Relaxed structures from a DFT study of interstitial K in MgAl2O4 (Fd-3m)

They can include metastable forms and reference structures, such as a clean host or a free molecule. Learned potentials proposed many of the starting structures, and made any amorphous part.

A periodic cell (Al24KMg12O48, charge +1), relaxed in HSE06:
85
Lattice="-8.0847 -4.0424 4.0424 -4.0424 4.0424 8.0847 -4.0424 8.0847 -4.0424" pbc="T T T"
Al -4.004 6.091 -2.063
Al -5.987 8.126 -1.996
O -5.893 6.24 -1.901
O -4.181 6.206 -0.189
O -9.96 3.918 -0.091
O -5.913 7.982 -0.098
Al -1.991 1.97 -0.027
Al -8.038 4.029 -0.004
Al -6.055 6.09 -0.012
O -3.892 1.868 0.1
O -6.114 4.161 0.088
O -7.933 5.943 0.104
Mg -7.015 0.978 1.001
Mg -11.089 5.082 1.019
Mg -7.015 9.125 0.987
O -3.881 0.09 1.909
O -10.185 1.893 1.92
O -2.099 1.907 1.893
O -7.916 4.15 1.884
O -6.116 5.934 1.891
Al -4.019 1.969 2.002
Al -6.017 4.041 1.981
Al -8.028 6.051 2.012
Al -10.004 8.066 1.966
O -8.186 -0.105 2.124
O -5.89 2.143 2.086
O -12.174 3.94 2.121
O -4.003 3.938 2.089
O -8.125 7.961 2.116
O -9.941 6.164 2.156
Mg -4.99 -1.041 3.011
Mg -9.011 3.006 2.972
Mg -5.062 7.047 3.065
K -12.275 7.662 3.844
O -8.168 -1.906 3.908
O -4.126 2.136 3.909
O -5.91 3.939 3.891
O -8.123 6.145 3.929
O -9.911 7.969 3.949
O -9.986 -0.103 4.03
Al -7.997 0.008 3.963
Al -6.002 2.01 4.003
Al -12.07 3.974 4.048
Al -8.037 8.072 4.038
O -6.093 0.101 4.1
O -7.881 1.926 4.087
Al -4.07 4.05 4.079
Al -9.983 5.928 4.083
O -7.93 9.986 4.144
O -10.085 4.002 4.201
O -6.149 8.191 4.159
O -11.815 5.675 4.303
Mg -11.206 1.182 4.913
Mg -7.034 5.022 5.062
Mg -10.965 9.169 5.154
O -7.933 0.14 5.775
O -6.107 1.887 5.926
Al -7.987 2.026 6.004
O -11.918 4.001 6.034
O -3.934 4.143 5.983
O -10.105 5.871 6.013
O -7.946 8.204 5.962
Al -10.037 3.978 6.082
Al -12.036 5.927 6.135
Al -14.152 8.064 6.115
Mg -9.9 -0.281 6.219
O -9.93 1.954 6.189
O -8.137 3.869 6.181
O -13.962 6.163 6.178
O -5.948 6.186 6.188
O -12.169 7.968 6.208
Mg -5.022 3.002 7.087
Mg -9.034 7.056 7.084
O -8.133 2.09 7.987
O -9.938 3.868 7.982
O -12.189 6.144 7.995
Al -10.116 2.025 8.131
Al -8.023 3.997 8.096
Al -14.106 6.05 8.091
O -10.344 0.139 8.187
O -12.032 1.925 8.238
O -6.125 4.134 8.195
O -10.194 1.886 10.012
Al -12.116 2.009 10.117
Al -14.138 4.042 10.101

A periodic cell (Al24KMg12O48, atomic moments summing to 0.5 μB), relaxed in HSE06 with forces of up to 0.11 eV/Å left:
85
Lattice="-8.0847 -4.0424 4.0424 -4.0424 4.0424 8.0847 -4.0424 8.0847 -4.0424" pbc="T T T"
Al -4.006 6.092 -2.066
Al -5.987 8.129 -1.995
O -5.893 6.246 -1.902
O -4.186 6.207 -0.194
O -9.959 3.918 -0.091
O -5.911 7.986 -0.098
Al -1.991 1.971 -0.027
Al -8.038 4.03 -0.006
Al -6.058 6.092 -0.014
O -3.891 1.865 0.101
O -6.117 4.163 0.086
O -7.935 5.946 0.103
Mg -7.014 0.979 1.002
Mg -11.086 5.083 1.018
Mg -7.015 9.126 0.99
O -3.878 0.091 1.911
O -10.189 1.896 1.917
O -2.097 1.908 1.895
O -7.915 4.15 1.882
O -6.118 5.938 1.887
Al -10.098 0.001 2.019
Al -4.019 1.97 2.001
Al -6.015 4.043 1.979
Al -8.03 6.051 2.012
Al -10.003 8.065 1.964
O -8.189 -0.104 2.124
O -5.888 2.145 2.087
O -12.174 3.944 2.122
O -4.001 3.938 2.092
O -8.125 7.961 2.117
O -9.941 6.164 2.157
Mg -4.993 -1.041 3.007
Mg -9.01 3.003 2.971
Mg -5.063 7.045 3.065
K -12.274 7.661 3.845
O -8.169 -1.906 3.909
O -4.125 2.136 3.908
O -5.911 3.939 3.888
O -8.121 6.147 3.927
O -9.913 7.968 3.947
O -9.984 -0.103 4.033
Al -7.997 0.009 3.962
Al -6.002 2.01 4.002
Al -8.04 8.072 4.038
O -6.093 0.1 4.1
O -7.88 1.925 4.088
Al -12.068 3.972 4.05
Al -4.072 4.05 4.079
Al -9.98 5.926 4.085
O -7.931 9.988 4.141
O -10.086 3.999 4.201
O -6.151 8.192 4.16
O -11.814 5.674 4.305
Mg -11.207 1.19 4.911
Mg -7.033 5.022 5.063
Mg -10.96 9.169 5.158
O -7.931 0.137 5.774
O -6.107 1.884 5.923
Al -7.986 2.026 6.004
O -11.918 3.998 6.033
O -3.934 4.142 5.983
O -10.105 5.866 6.013
O -7.948 8.205 5.959
Al -10.037 3.973 6.083
Al -12.034 5.925 6.139
Al -14.154 8.064 6.116
Mg -9.902 -0.279 6.217
O -9.925 1.951 6.194
O -8.137 3.868 6.184
O -13.961 6.163 6.178
O -5.948 6.188 6.189
O -12.171 7.968 6.206
Mg -5.027 3.002 7.084
Mg -9.035 7.055 7.084
O -8.13 2.086 7.989
O -9.935 3.867 7.983
O -12.191 6.146 7.998
Al -10.115 2.025 8.133
Al -8.021 3.993 8.098
Al -14.106 6.05 8.09
O -10.344 0.136 8.188
O -12.031 1.924 8.239
O -6.123 4.134 8.199
O -10.196 1.884 10.012
Al -12.117 2.01 10.117

A periodic cell (Al24KMg12O48, charge -1), relaxed in HSE06:
85
Lattice="-8.0847 -4.0424 4.0424 -4.0424 4.0424 8.0847 -4.0424 8.0847 -4.0424" pbc="T T T"
Al -4.036 6.076 -2.051
O -5.897 6.146 -2.022
Al -6.039 8.062 -2.029
Mg -4.993 2.984 -0.781
O -4.206 6.054 -0.176
O -6.003 7.814 -0.173
O -9.962 3.973 -0.095
O -7.847 5.885 -0.071
Al -6.037 5.964 -0.121
Al -2.021 2.023 0.006
Al -8.07 4.036 -0.028
O -6.189 4.095 0.11
O -3.888 1.851 0.19
Mg -6.803 9.266 0.812
Mg -11.133 5.078 0.855
Mg -7.072 1.008 1.003
O -9.755 6.388 1.411
O -6.088 5.941 1.773
Al -7.972 6.163 1.795
O -3.921 0.084 1.946
O -10.239 1.916 1.949
O -2.123 1.9 1.92
O -7.996 4.214 1.911
O -8.076 8.201 1.866
Al -4.034 2.014 2.043
Al -6.066 4.076 2.004
O -8.229 -0.078 2.116
O -5.959 2.183 2.097
O -12.187 3.974 2.148
O -4.138 3.955 2.109
Mg -5.064 -1.028 3.116
Mg -9.103 3.049 3.07
Mg -5.151 7.021 3.081
K -10.656 5.816 3.347
O -7.779 6.47 3.59
Al -7.883 8.328 3.673
O -8.226 -1.862 3.915
O -10.023 -0.101 3.937
O -4.144 2.187 3.906
O -5.961 3.965 3.916
O -9.756 8.013 3.873
Al -8.095 0.039 4.01
O -6.213 0.26 3.99
Al -6.087 2.085 3.999
Al -4.056 4.078 4.035
O -7.929 10.096 4.147
O -8.009 1.922 4.189
Al -12.251 3.895 4.189
O -6.102 8.322 4.157
O -10.4 3.734 4.311
O -12.687 5.782 4.323
Al -8.976 6.552 4.977
Mg -11.051 8.993 5.04
Mg -11.09 1.092 5.055
Mg -7.107 4.986 5.131
Al -5.927 0.068 5.856
O -6.154 1.912 5.921
O -8.028 8.151 5.899
O -7.893 0.039 5.974
O -3.961 4.189 5.97
Al -8.072 1.949 6.126
Al -10.068 4.039 6.073
O -12.07 4.109 6.078
Al -12.265 6.036 6.101
O -10.429 6.086 6.056
O -12.29 7.969 6.142
Al -6.091 8.081 6.052
O -5.937 6.183 6.172
O -9.959 2.029 6.287
O -8.116 3.761 6.284
O -14.14 6.23 6.316
Mg -5.065 3.04 7.047
Mg -9.197 -0.953 7.075
O -9.964 3.927 7.995
O -12.253 6.212 8.037
Al -10.097 2.019 8.131
O -8.175 2.047 8.065
Al -8.054 3.972 8.137
O -10.262 0.122 8.243
O -12.033 1.926 8.21
O -6.135 4.149 8.211
Al -14.105 6.153 8.163
O -10.249 1.937 10.032
Al -10.129 0.022 10.132
Al -12.149 2.05 10.096

A periodic cell (Al24KMg12O48, atomic moments summing to 0.5 μB), relaxed in HSE06:
85
Lattice="-8.0847 -4.0424 4.0424 -4.0424 4.0424 8.0847 -4.0424 8.0847 -4.0424" pbc="T T T"
Al -4.042 6.082 -2.045
O -5.895 6.155 -2.007
Al -6.043 8.064 -2.03
Mg -5.012 2.987 -0.671
O -4.2 6.067 -0.158
O -5.989 7.829 -0.167
O -9.954 3.952 -0.1
O -7.855 5.888 -0.063
Al -6.044 5.989 -0.097
Al -2.011 2.011 0.008
Al -8.073 4.036 -0.024
O -6.203 4.125 0.138
O -3.875 1.836 0.19
Mg -6.811 9.258 0.81
Mg -11.131 5.067 0.851
Mg -7.067 0.995 1.021
O -9.779 6.393 1.402
O -6.13 5.962 1.825
Al -8.009 6.14 1.803
O -3.922 0.08 1.943
O -10.25 1.875 1.934
O -2.118 1.895 1.922
O -8.016 4.207 1.918
O -8.085 8.155 1.866
Al -6.075 4.085 2.022
O -8.235 -0.092 2.108
Al -4.027 2.004 2.052
O -5.956 2.189 2.088
O -12.174 3.969 2.149
O -4.144 3.951 2.108
Mg -9.121 3.015 3.044
Mg -5.066 -1.029 3.114
Mg -5.099 7.027 3.071
K -10.576 5.828 3.38
Al -7.882 8.343 3.622
O -7.937 6.378 3.675
O -8.224 -1.871 3.906
O -10.024 -0.113 3.932
O -4.147 2.182 3.91
O -5.964 3.969 3.917
O -9.758 8.07 3.913
Al -8.1 0.033 4.004
O -6.218 0.267 3.974
Al -6.089 2.091 3.988
Al -4.045 4.07 4.034
O -6.139 8.267 4.145
O -7.925 10.082 4.144
O -8.013 1.924 4.176
Al -12.226 3.913 4.161
O -10.356 3.758 4.31
O -12.627 5.787 4.317
Mg -11.084 9.06 5.04
Mg -11.089 1.067 5.055
Mg -7.094 5.031 5.084
Al -9.009 6.778 5.052
Al -5.959 0.074 5.823
O -6.162 1.927 5.91
O -7.893 0.055 5.963
O -3.948 4.179 5.965
O -10.317 6.048 6.041
O -8.065 8.12 5.955
Al -8.078 1.985 6.091
Al -10.117 3.967 6.094
O -12.036 4.117 6.072
Al -12.227 6.036 6.091
O -12.256 7.949 6.137
Al -14.16 8.089 6.084
Al -6.088 8.059 6.057
O -8.183 3.848 6.212
O -5.947 6.174 6.165
O -9.97 2.032 6.281
O -14.12 6.205 6.307
Mg -5.061 3.042 7.044
Mg -9.17 -0.964 7.069
O -8.168 2.09 8.013
O -9.972 3.92 7.999
O -12.232 6.192 8.02
Al -10.092 2.009 8.134
Al -8.062 3.99 8.121
Al -14.096 6.131 8.15
O -10.242 0.113 8.236
O -12.021 1.916 8.21
O -6.141 4.142 8.2
O -10.231 1.921 10.027
Al -12.14 2.036 10.095

A periodic cell (Al24KMg12O48, charge +1), relaxed in DD-RSH-CAM with forces of up to 0.49 eV/Å left:
85
Lattice="-8.0847 -4.0424 4.0424 -4.0424 4.0424 8.0847 -4.0424 8.0847 -4.0424" pbc="T T T"
Al -4.001 6.089 -2.064
Al -5.989 8.121 -1.998
O -5.881 6.233 -1.892
O -4.182 6.22 -0.191
O -9.951 3.912 -0.09
O -5.912 7.979 -0.102
Al -1.994 1.964 -0.028
Al -8.032 4.03 -0.006
Al -6.055 6.092 -0.008
O -3.894 1.85 0.093
O -6.112 4.163 0.098
O -7.925 5.944 0.113
Mg -7.017 0.978 1.004
Mg -11.087 5.08 1.021
Mg -7.015 9.121 0.99
O -3.878 0.085 1.905
O -10.184 1.884 1.917
O -2.114 1.905 1.876
O -7.91 4.15 1.882
O -6.114 5.928 1.896
Al -4.019 1.963 1.995
Al -6.016 4.039 1.984
Al -8.027 6.051 2.017
Al -10.001 8.068 1.969
O -8.186 -0.113 2.133
O -5.88 2.141 2.092
O -12.175 3.936 2.126
O -3.994 3.93 2.093
O -8.126 7.954 2.124
O -9.939 6.169 2.162
Mg -4.99 -1.041 3.015
Mg -9.017 3.01 2.977
Mg -5.055 7.05 3.063
K -12.279 7.683 3.839
O -8.169 -1.909 3.912
O -4.126 2.131 3.906
O -5.897 3.929 3.888
O -8.131 6.144 3.933
O -9.985 -0.113 4.037
Al -7.996 0.007 3.966
Al -5.999 2.004 4.003
Al -12.075 3.987 4.044
O -9.906 7.973 3.951
Al -8.042 8.073 4.044
O -6.094 0.098 4.111
O -7.874 1.931 4.082
Al -4.067 4.049 4.08
Al -9.986 5.933 4.085
O -7.927 9.983 4.148
O -10.091 4.022 4.199
O -6.153 8.192 4.165
O -11.821 5.691 4.301
Mg -11.212 1.175 4.907
Mg -7.029 5.019 5.059
Mg -10.97 9.184 5.15
O -7.939 0.15 5.769
O -6.111 1.88 5.924
Al -7.995 2.025 5.996
O -11.925 4.019 6.023
O -3.92 4.143 5.988
O -10.117 5.874 6.009
O -7.933 8.203 5.965
Al -10.043 3.985 6.077
Al -12.038 5.932 6.135
Al -14.149 8.07 6.12
Mg -9.911 -0.285 6.208
O -9.941 1.963 6.18
O -8.145 3.862 6.177
O -13.961 6.168 6.182
O -5.939 6.183 6.195
O -12.173 7.972 6.213
Mg -5.021 3.001 7.084
Mg -9.035 7.054 7.083
O -8.137 2.096 7.976
O -9.941 3.863 7.975
O -12.189 6.144 7.988
Al -10.121 2.026 8.125
Al -8.024 3.988 8.092
Al -14.105 6.05 8.091
O -10.349 0.15 8.181
O -12.035 1.929 8.246
O -6.124 4.128 8.202
O -10.19 1.882 10.009
Al -12.112 2.006 10.122
Al -14.135 4.037 10.102

A periodic cell (Al24KMg12O48, atomic moments summing to 0.6 μB), relaxed in DD-RSH-CAM with forces of up to 0.33 eV/Å left:
85
Lattice="-8.0847 -4.0424 4.0424 -4.0424 4.0424 8.0847 -4.0424 8.0847 -4.0424" pbc="T T T"
Al -4.038 6.081 -2.041
O -5.881 6.16 -1.991
Al -6.034 8.062 -2.022
Mg -5.019 2.973 -0.669
O -5.976 7.826 -0.16
O -9.951 3.947 -0.102
O -7.85 5.892 -0.056
Al -6.04 5.993 -0.088
O -4.198 6.074 -0.143
Al -2.005 2.008 0.012
Al -8.074 4.038 -0.024
O -6.201 4.131 0.14
O -3.871 1.833 0.199
Mg -11.123 5.072 0.847
Mg -6.82 9.251 0.816
Mg -7.073 0.99 1.014
O -9.775 6.405 1.403
O -6.144 5.961 1.826
Al -8.012 6.142 1.807
O -3.907 0.073 1.939
O -10.255 1.87 1.925
O -2.114 1.888 1.926
O -8.016 4.214 1.908
O -8.094 8.162 1.874
Al -4.024 2.002 2.05
Al -6.079 4.084 2.018
O -8.248 -0.096 2.101
O -5.958 2.19 2.08
O -4.152 3.952 2.112
O -12.167 3.959 2.159
Mg -9.13 3.011 3.043
Mg -5.063 -1.031 3.103
Mg -5.101 7.032 3.066
K -10.587 5.843 3.388
Al -7.894 8.343 3.62
O -7.956 6.385 3.677
O -8.221 -1.865 3.899
O -10.018 -0.12 3.931
O -4.151 2.186 3.895
O -5.975 3.963 3.906
O -9.749 8.078 3.935
Al -8.102 0.034 3.995
O -6.222 0.271 3.964
Al -6.097 2.091 3.975
Al -4.051 4.07 4.027
O -6.157 8.272 4.136
O -7.924 10.078 4.139
O -8.016 1.917 4.167
Al -12.219 3.913 4.169
O -10.353 3.761 4.318
O -12.624 5.78 4.329
Mg -11.088 1.058 5.058
Mg -7.093 5.032 5.094
Al -8.998 6.8 5.066
Mg -11.078 9.071 5.053
Al -5.962 0.078 5.802
O -6.169 1.925 5.895
O -7.886 0.06 5.956
O -3.951 4.18 5.954
O -10.314 6.056 6.029
O -8.057 8.13 5.97
Al -8.077 1.982 6.088
Al -10.117 3.952 6.096
O -12.026 4.119 6.08
Al -12.221 6.038 6.09
O -12.261 7.953 6.146
Al -6.089 8.057 6.055
O -8.186 3.836 6.215
O -5.938 6.175 6.173
O -9.968 2.033 6.282
O -14.107 6.209 6.304
Mg -5.062 3.04 7.039
Mg -9.166 -0.973 7.077
O -8.169 2.087 8.011
O -9.963 3.91 8
O -12.236 6.196 8.016
Al -10.093 2.004 8.13
Al -8.056 3.982 8.123
Al -14.099 6.129 8.144
O -10.248 0.116 8.231
O -12.027 1.913 8.208
O -6.133 4.142 8.21
O -10.239 1.917 10.018
Al -10.119 0.004 10.122
Al -12.142 2.033 10.09

A periodic cell (Al24KMg12O48, charge -1), relaxed in DD-RSH-CAM with forces of up to 0.14 eV/Å left:
85
Lattice="-8.0847 -4.0424 4.0424 -4.0424 4.0424 8.0847 -4.0424 8.0847 -4.0424" pbc="T T T"
O -5.879 6.147 -2.001
Al -4.028 6.069 -2.043
Al -6.021 8.057 -2.02
Mg -5.01 2.955 -0.766
O -4.2 6.063 -0.157
O -5.984 7.816 -0.166
O -9.958 3.969 -0.102
O -7.844 5.891 -0.07
Al -6.032 5.97 -0.112
Al -2.013 2.02 0.017
Al -8.07 4.039 -0.032
O -6.187 4.103 0.114
O -3.878 1.845 0.207
Mg -11.124 5.083 0.85
Mg -6.808 9.269 0.806
Mg -7.08 1.002 1.002
O -9.757 6.409 1.408
O -6.107 5.945 1.769
Al -7.982 6.158 1.785
O -3.901 0.075 1.946
O -10.242 1.911 1.93
O -2.122 1.892 1.929
O -8.006 4.22 1.898
O -8.102 8.237 1.855
Al -4.033 2.011 2.046
Al -6.077 4.08 1.999
O -8.251 -0.079 2.108
O -5.963 2.191 2.084
O -4.156 3.955 2.117
O -12.172 3.966 2.157
Mg -5.066 -1.03 3.104
Mg -9.116 3.04 3.065
Mg -5.155 7.021 3.079
K -10.625 5.824 3.363
O -7.806 6.497 3.56
Al -7.892 8.345 3.643
O -8.22 -1.856 3.912
O -10.014 -0.109 3.941
O -4.151 2.194 3.89
O -5.978 3.962 3.905
O -9.74 8.029 3.899
Al -8.101 0.04 3.998
O -6.222 0.27 3.977
Al -6.1 2.09 3.981
Al -4.065 4.079 4.031
O -6.121 8.326 4.145
O -7.926 10.097 4.145
O -8.016 1.917 4.176
Al -12.236 3.891 4.198
O -10.386 3.734 4.328
O -12.663 5.778 4.326
Al -8.939 6.579 4.986
Mg -11.046 9.01 5.049
Mg -11.095 1.07 5.061
Mg -7.101 4.973 5.165
Al -5.933 0.083 5.828
O -6.171 1.921 5.903
O -8.018 8.163 5.924
O -7.888 0.052 5.968
O -3.962 4.191 5.961
Al -8.076 1.951 6.121
Al -10.086 4.012 6.091
O -12.064 4.101 6.083
Al -12.249 6.036 6.098
O -10.414 6.051 6.066
O -12.288 7.97 6.145
Al -6.102 8.077 6.05
O -5.929 6.178 6.192
O -9.964 2.029 6.287
O -8.125 3.753 6.302
O -14.122 6.233 6.303
Mg -5.062 3.038 7.042
Mg -9.189 -0.96 7.083
O -9.959 3.91 8.008
O -12.258 6.213 8.035
Al -10.102 2.009 8.128
O -8.182 2.047 8.06
Al -8.049 3.962 8.148
Al -14.108 6.15 8.149
O -10.27 0.125 8.233
O -12.045 1.921 8.211
O -6.124 4.146 8.226
O -10.264 1.931 10.022
Al -10.126 0.018 10.125
Al -12.155 2.047 10.093

A periodic cell (Al24KMg12O48, atomic moments summing to 0.6 μB), relaxed in DD-RSH-CAM with forces of up to 0.33 eV/Å left:
85
Lattice="-8.0847 -4.0424 4.0424 -4.0424 4.0424 8.0847 -4.0424 8.0847 -4.0424" pbc="T T T"
Al -4.002 6.092 -2.066
Al -5.988 8.123 -1.997
O -5.882 6.241 -1.893
O -4.188 6.221 -0.196
O -9.951 3.913 -0.092
O -5.912 7.983 -0.102
Al -1.993 1.964 -0.028
Al -8.033 4.03 -0.007
Al -6.057 6.094 -0.009
O -3.891 1.848 0.095
O -6.117 4.165 0.095
O -7.928 5.946 0.111
Mg -7.017 0.979 1.005
Mg -11.084 5.08 1.021
Mg -7.015 9.121 0.993
O -3.874 0.085 1.907
O -10.188 1.887 1.914
O -2.111 1.905 1.879
O -7.911 4.151 1.88
O -6.117 5.93 1.893
Al -4.018 1.963 1.996
Al -6.016 4.04 1.982
Al -8.028 6.051 2.017
Al -10.001 8.068 1.968
O -8.188 -0.114 2.134
O -5.878 2.141 2.093
O -12.176 3.941 2.127
O -3.991 3.929 2.095
O -8.128 7.954 2.124
O -9.94 6.169 2.163
Mg -4.993 -1.041 3.012
Mg -9.017 3.008 2.976
Mg -5.057 7.048 3.062
K -12.28 7.683 3.84
O -8.169 -1.909 3.913
O -4.125 2.13 3.907
O -5.896 3.928 3.886
O -8.131 6.145 3.932
O -9.908 7.973 3.949
O -9.983 -0.114 4.039
Al -7.997 0.008 3.965
Al -5.998 2.004 4.002
Al -12.074 3.985 4.045
Al -8.043 8.072 4.044
O -6.094 0.097 4.111
O -7.873 1.93 4.082
Al -4.068 4.05 4.08
Al -9.984 5.93 4.087
O -7.929 9.985 4.146
O -10.093 4.019 4.201
O -6.154 8.193 4.165
O -11.821 5.69 4.302
Mg -11.213 1.184 4.906
Mg -7.028 5.02 5.059
Mg -10.965 9.183 5.155
O -7.938 0.147 5.768
O -6.11 1.878 5.922
Al -7.993 2.024 5.996
O -11.923 4.015 6.022
O -3.918 4.142 5.987
O -10.116 5.87 6.01
O -7.936 8.206 5.961
Al -10.042 3.982 6.079
Al -12.037 5.93 6.137
Al -14.149 8.069 6.119
Mg -9.914 -0.283 6.205
O -9.936 1.958 6.185
O -8.145 3.861 6.179
O -13.961 6.168 6.182
O -5.938 6.184 6.197
O -12.175 7.972 6.212
Mg -5.024 3.001 7.081
Mg -9.035 7.053 7.084
O -8.134 2.094 7.979
O -9.939 3.862 7.976
O -12.19 6.145 7.989
Al -10.121 2.025 8.126
Al -8.023 3.986 8.094
Al -14.105 6.05 8.09
O -10.349 0.147 8.182
O -12.034 1.927 8.247
O -6.122 4.129 8.205
O -10.191 1.88 10.009
Al -12.113 2.006 10.122
Al -14.137 4.039 10.102
